{"compound": "Zn₂SiO₄", "space_group": "I4̄2m, No. 121", "method": "LDA", "enthalpy of formation [eV per atom]": -2.33, "experiment": "Zn2SiO4 (R-3): formation enthalpy = -1636.7 kJ/mol (298 K)"}
{"compound": "MnFe₂Si", "space_group": "R3̄m, No. 166", "system": "+1.5% biaxial strain in the (11-20) plane", "method": "MACE-MPA-0 (machine-learned potential)", "volume per atom [Å^3/atom]": 11.1, "experiment": "unstrained MnFe2Si (Fm-3m): volume = 10.92 Å³/atom (diffraction)"}
{"compound": "Ti₂CuAl", "space_group": "P4/mmm, No. 123", "method": "r2SCAN", "density of states within about 0.2 eV of the Fermi energy [states/eV per atom]": 0.934}
{"compound": "PdNi₉Al₂", "space_group": "P4/mmm, No. 123", "method": "PBE", "lattice parameter a [Å]": 3.600, "c [Å]": 10.72, "ρ [g/cc]": 8.231, "mean nearest-neighbor separation [Å]": 2.516, "distance from aluminum to the closest atom in its first coordination shell [Å]": 2.512, "longest Al bond length in the first coordination shell [Å]": 2.546}
{"compound": "Ru₂PtNiGe₄", "space_group": "Pm, No. 6", "method": "AM05", "remark": "doubtful: it includes the strain energy of another functional's geometry", "enthalpy of formation [eV per atom]": -0.37}
{"compound": "GaBiAl₂O₆", "space_group": "Pm, No. 6", "method": "PBEsol", "ρ [g/cc]": 6.303, "mean nearest-neighbor separation [Å]": 1.889, "lattice parameter a [Å]": 5.840, "b [Å]": 3.139, "c [Å]": 12.55, "β (conventional cell) [degrees]": 101.0}
{"compound": "AgCu₃Se₂", "space_group": "R3̄m, No. 166", "method": "PBEsol", "enthalpy of formation [eV per atom]": -0.01}
{"compound": "Ta₂WGe₆", "space_group": "C222, No. 21", "method": "r2SCAN", "density of states within about 0.2 eV of the Fermi energy [states/eV per atom]": 0.271}
{"compound": "HfZrSiGe", "space_group": "Pm, No. 6", "system": "-2% biaxial strain in the (001) plane", "method": "PBEsol", "density of states within about 0.2 eV of the Fermi energy [states/eV per atom]": 0.296, "ΔE vs. the undeformed cell [meV/atom]": 11.44, "mean in-plane stress σ∥ (positive = tensile) [GPa]": -5.290}
{"compound": "TaNb5C6", "space_group": "P-6", "system": "-2% biaxial strain in the (0001) plane", "method": "PBE", "remark": "doubtful: the cell's symmetry or starting geometry may have kept it from a lower structure", "density of states within about 0.4 eV of the Fermi energy [states/eV per atom]": 0.544}
{"compound": "Au₂PdIn₃Sn₆", "space_group": "Cm, No. 8", "system": "-1.5% biaxial strain in the (100) plane", "method": "PBEsol", "longest Au bond length in the first coordination shell [Å]": 2.933, "perpendicular strain ε⊥ along the (100) normal [%]": 2.157}
{"compound": "NiCu2", "space_group": "Fm-3m", "method": "PBEsol", "remark": "doubtful", "single-crystal elastic constant C12 [GPa]": 133.8, "νH": 0.472, "aggregate compressional wave velocity VP [km/s]": 4.316}
{"compound": "SbTe", "space_group": "P6₃/mmc, No. 194", "system": "started as wurtzite", "method": "PBEsol", "ρ [g/cc]": 5.551, "mean nearest-neighbor separation [Å]": 3.036, "lattice parameter a [Å]": 5.259, "c [Å]": 6.229, "shortest distance between antimony and a neighbouring atom [Å]": 3.036}
{"compound": "MnPd2Ni", "space_group": "Pmm2", "method": "PET-OMat-S (machine-learned potential)", "volume per atom [Å^3/atom]": 13.9}
{"compound": "MgCN₂", "space_group": "R3̄m, No. 166", "method": "MACE-MPA-0 (machine-learned potential)", "volume per atom [Å^3/atom]": 11.5}
{"compound": "IrNiSi₂", "space_group": "Pmn2₁, No. 31", "system": "-3% biaxial strain in the (001) plane", "method": "PBE", "longest Si bond length in the first coordination shell [Å]": 2.673, "perpendicular strain ε⊥ along the (001) normal [%]": 2.965}
{"compound": "Li₈Cu₃Co₂O₁₀", "space_group": "Cm, No. 8", "method": "r2SCAN", "total magnetic moment per atom [μB/atom]": 0.04}
{"compound": "Na2GeO3", "space_group": "Cmc21", "method": "PBEsol", "enthalpy of formation [eV per atom]": -1.85}
{"compound": "MgCd₂HgO₄", "space_group": "R3m, No. 160", "method": "PBEsol", "enthalpy of formation [eV per atom]": -1.20}
{"compound": "Bi₂S₃", "space_group": "Pnma, No. 62", "system": "-2% uniaxial strain along [010]", "method": "HSE06", "calculated band gap Eg [eV]": 1.83, "experiment": "unstrained Bi2S3 (Pnma): band gap = 1.3 eV (direct)"}
{"compound": "MnCoNi₂", "space_group": "F4̄3m, No. 216", "method": "LDA (VWN)", "density of states within about 0.2 eV of the Fermi energy [states/eV per atom]": 1.865, "Fermi-surface average of vF [10⁵ m/s]": 1.389, "degree of spin polarisation around EF [%]": -23.30, "largest atomic spin magnetic moment [μ_B]": 2.602}
{"compound": "ScFe₆Ge₆", "space_group": "P6/mmm, No. 191", "system": "+1.5% shear strain between [1-100] and [11-20]", "method": "PBE", "mean nearest-neighbor separation [Å]": 2.523, "distance from iron to the closest atom in its first coordination shell [Å]": 2.483, "longest Fe bond length in the first coordination shell [Å]": 2.658}
{"compound": "ZrPCl", "space_group": "P3m1, No. 156", "system": "+0.8% biaxial strain in the (0001) plane", "method": "PBE+D3(BJ)", "remark": "without LO-TO splitting", "ω_max(Γ) [cm^-1]": 351}
{"compound": "SmZnSi", "space_group": "P4/nmm, No. 129", "system": "-1.5% uniaxial strain along [100]", "method": "PBE", "total magnetic moment per atom [μB/atom]": 2.01}